First-principles data

compound  space group  system  theory  remark  result  observed
In4C2Ge  R3m  -  rev-vdW-DF2  -  average volume per atom 20.8 Å^3/atom  -
zinc blende PbSe  -  -  PET-MAD-S 1.6 (machine-learned potential)  doubtful: the cell is unstable against strain in DFT  stiffness matrix element C11 32.98 GPa; stiffness matrix element C12 29.79 GPa; stiffness matrix element C44 -3.45 GPa  -
PbSnSi2Ge4  Fmm2  -1.5% biaxial strain in the (001) plane  DFT (LDA)  -  computed VBM–CBM gap 0.00 eV  -
PtCoO2  R-3m  -  DFT (LDA)  -  D(E) averaged from about 0.2 eV below to about 0.2 eV above E_F 0.198 states/eV per atom; average electron speed at the Fermi level 5.612 10⁵ m/s  -
FeMnY2O6  P-6m2  -  PET-OMat-S (machine-learned potential)  not the ground state  incompressibility 156 GPa  -
PtIr3Ge2Si2  Amm2  -  r2SCAN+rVV10  -  D(E) averaged from about 0.2 eV below to about 0.2 eV above E_F 0.479 states/eV per atom  -
CaAl2Si2-type Mg2BaAs2  -  -  hybrid DFT (HSE06)  -  computed VBM–CBM gap 1.68 eV  -
Pb2ScKO6  Amm2  -  PW91  doubtful  D(E) averaged from about 0.2 eV below to about 0.2 eV above E_F 0.073 states/eV per atom  -
Si6C  R3m  -0.75% uniaxial strain along [11-20]  PET-OMat-S (machine-learned potential)  -  average volume per atom 17.3 Å^3/atom  -
InGaAsSb  P3m1  -  DFT (PBEsol)  -  G_Hill 27.77 GPa; Young's modulus (Voigt–Reuss–Hill average) 70.98 GPa; stiffness matrix element C11 94.28 GPa; stiffness matrix element C12 37.88 GPa; stiffness matrix element C13 25.54 GPa; stiffness matrix element C33 113.1 GPa  -
MoWSe4  -  nanosheet, +1.5% uniaxial strain in its plane, at right angles to a shortest lattice vector  GFN1-xTB (tight binding)  -  strain energy 1.941 meV atom⁻¹; uniaxial stress as force per unit width (positive for tension) 1.271 N/m  -
TiWS3Se  P3m1  at 1.5 GPa  rev-vdW-DF2  -  a 3.296 angstrom; c-axis lattice parameter 11.71 angstrom; ρ 6.132 g/cm^3; mean distance to the closest neighbouring atom 2.436 angstrom; minimum first-shell coordination distance d_min of S 2.400 angstrom; d_max from S to its first coordination shell 2.423 angstrom  -
ScInN2  P4/mmm  -  SevenNet-l3i5 (machine-learned potential)  -  average volume per atom 12.3 Å^3/atom  -
AlB2N3  C2/m  -  r2SCAN+rVV10  doubtful: it includes the strain energy of another functional's geometry  ΔE_f -1.07 eV/atom  -
ScInGa2O6  P-3m1  -  PET-MAD-S 1.6 (machine-learned potential)  -  average volume per atom 11.3 Å^3/atom  -
Ru2TiWO8  P2/m  +1.5% uniaxial strain along [001], other dimensions held  DFT (r2SCAN)  -  mean distance to the closest neighbouring atom 1.951 angstrom; minimum first-shell coordination distance d_min of Ti 1.933 angstrom; d_max from Ti to its first coordination shell 2.017 angstrom  -
InSc4YN6  Cm  -1% biaxial strain in the (100) plane  DFT (PBEsol)  -  average volume per atom 11.8 Å^3/atom  -
AuCoGeSi  Pmn21  -3.6% biaxial strain in the (010) plane, other dimensions held  DFT (PBEsol)  -  D(E) averaged from about 0.2 eV below to about 0.2 eV above E_F 0.336 states/eV per atom; strain energy 44.79 meV atom⁻¹; mean in-plane normal stress in the tension-positive convention -14.76 GPa  -
Cu6B2C3O3  Pmm2  -  DFT (r2SCAN)  -  D(E) averaged from about 0.4 eV below to about 0.4 eV above E_F 0.319 states/eV per atom  -
rock salt ScN  -  -  revPBE  doubtful: the gap is so narrow that the bands may be crossed or inverted  computed lowest direct bandgap 0.988 eV  smallest direct gap = 2.1 eV (rock-salt)
NbPbS2  P63/mmc  -  DFT (r2SCAN)  -  ρ 6.877 g/cm^3; mean distance to the closest neighbouring atom 2.590 angstrom; a 3.379 angstrom; c-axis lattice parameter 17.79 angstrom; average distance from the Nb site to its 6 nearest neighbors 2.482 angstrom  -
CsNaSe  P4/nmm  -  DFT (PBEsol)  -  average volume per atom 36.7 Å^3/atom  volume = 33.56 Å³/atom (diffraction)
L21 InAu2La  -  -  DFT (PBEsol)  -  average volume per atom 22.5 Å^3/atom  -
MgBaF2Cl2  Cm  -  DFT (r2SCAN)  -  ΔE_f -3.26 eV/atom  -